Simulation summary

| crystal | space group | functional | remark | compression modulus [GPa] | observed |
|---|---|---|---|---|---|
| cubic Laves phase V₂Zr | - | PBEsol | - | 151 | bulk modulus = 135.1 GPa (resonant ultrasound spectroscopy) |
| V | Im-3m | SCAN | - | 201 | bulk modulus = 157 GPa (298 K, ultrasonic pulse superposition) |
| In₂B₃P₅ | Imm2 | PET-OMAD-S (machine-learned potential) | - | 110 | - |
| Zr5Bi3P | P63/mcm | MACE-MPA-0 (machine-learned potential) | - | 105 | - |
| In2AlP3 | I-4m2 | GFN1-xTB (tight binding) | - | 70 | - |
| Heusler AlMn₂V | - | PBEsol | doubtful | 208 | - |
| Y3PbC | Pm-3m | SCAN | - | 83 | - |
| germanium(IV) oxide | R32 | PBE | - | 41 | GeO2 (P42/mnm): bulk modulus = 259 GPa (single crystal, ultrasonics) |
| gallium orthoniobate | Cmmm | MACE-MPA-0 (machine-learned potential) | - | 174 | - |
| Ta₂Ba₂O₇ | Fd-3m | MACE-MPA-0+D3(BJ) (machine-learned potential) | - | 144 | - |
| NiPdAu₂Si₄ | Pm | MACE-MPA-0 (machine-learned potential) | - | 120 | - |
| rocksalt lanthanum monophosphide | - | PBE | - | 73 | bulk modulus = 67 GPa |